crystal, space group, system, lab value, functional, theoretical smallest direct gap [eV]
K2ClI, #166, "(11-20) facet, 6.8 Å slab", -, HSE06@PBE, 4.569
zinc-blende CdTe, -, "(110) facet, 9.3 Å slab", "bulk CdTe (sphalerite, F-43m): band gap 1.5 eV (at Γ)", DFT-PBE, 1.393
SiO2, Cc, -, "SiO2 (P42/mnm): optical gap 8.75 eV (single crystal, 290 K, optical absorption threshold)", DFT-PBE, 5.567
BTaO4, #141, -, -, DFT-PBEsol, 3.629